{"formula": "CsCu₂Cl₃", "sg": "Cmcm", "xc": "r2SCAN meta-GGA", "a [Å]": 9.811, "unit cell dimension b [Å]": 12.21, "lattice constant c [Å]": 5.263, "mass per unit volume [g cm⁻³]": 3.860, "mean nearest-neighbor separation [Å]": 2.509, "min. Cs–1NN distance [Å]": 3.502, "lab value": "a = 9.498, b = 11.887, c = 5.594 Å (diffraction, on the paper's own axes)"}
{"formula": "ZrN", "sg": "P6₃/mmc", "xc": "r2SCAN meta-GGA", "a [Å]": 3.187, "lattice constant c [Å]": 5.488, "mass per unit volume [g cm⁻³]": 7.240, "mean nearest-neighbor separation [Å]": 2.295, "min. Zr–1NN distance [Å]": 2.295, "longest Zr–X distance (X = first-shell neighbor) [Å]": 2.295, "lab value": "ZrN (Fm-3m): density = 7.29 g/cm³"}
{"formula": "PbTi2SnO6", "sg": "P4/mmm", "case": "at 6 GPa", "xc": "DFT (PBE)", "a [Å]": 3.916, "lattice constant c [Å]": 7.830, "mass per unit volume [g cm⁻³]": 7.160, "mean nearest-neighbor separation [Å]": 2.116, "min. Sn–1NN distance [Å]": 2.755, "longest Sn–X distance (X = first-shell neighbor) [Å]": 2.769}
{"formula": "Sn₄Ge₃", "sg": "C2/m", "case": "under biaxial strain of -2.4% in the (010) plane", "xc": "DFT (PBE)", "a [Å]": 13.13, "unit cell dimension b [Å]": 4.533, "lattice constant c [Å]": 6.575, "mass per unit volume [g cm⁻³]": 6.537, "mean nearest-neighbor separation [Å]": 2.893, "min. Sn–1NN distance [Å]": 2.950}
{"formula": "ordered In₀.₄Ga₀.₆As", "sg": "R3m", "case": "under biaxial strain of -1% in the (0001) plane", "xc": "DFT (PBE)", "a [Å]": 4.151, "lattice constant c [Å]": 51.69, "mass per unit volume [g cm⁻³]": 5.253, "mean nearest-neighbor separation [Å]": 2.528, "min. In–1NN distance [Å]": 2.604, "longest In–X distance (X = first-shell neighbor) [Å]": 2.672}
{"formula": "Fe3P2O10", "sg": "C2/m", "xc": "DFT (PBE)", "a [Å]": 13.63, "unit cell dimension b [Å]": 5.249, "lattice constant c [Å]": 5.173, "mass per unit volume [g cm⁻³]": 3.720, "mean nearest-neighbor separation [Å]": 1.655, "lattice parameter β (conventional cell) [degrees]": 110.0}
{"formula": "ordered PdSe₁.₅S₀.₅", "sg": "P2₁", "case": "-1% strain applied along the [010] axis", "xc": "rev-vdW-DF2", "a [Å]": 5.767, "unit cell dimension b [Å]": 5.816, "lattice constant c [Å]": 7.492, "mass per unit volume [g cm⁻³]": 6.368, "mean nearest-neighbor separation [Å]": 2.353, "min. S–1NN distance [Å]": 2.278}
{"formula": "WTiV₂O₈", "sg": "C2/m", "case": "+3% strain applied along the [100] axis", "xc": "DFT (PBE)", "a [Å]": 9.651, "unit cell dimension b [Å]": 5.839, "lattice constant c [Å]": 4.594, "mass per unit volume [g cm⁻³]": 5.923, "mean nearest-neighbor separation [Å]": 1.959, "min. V–1NN distance [Å]": 1.954}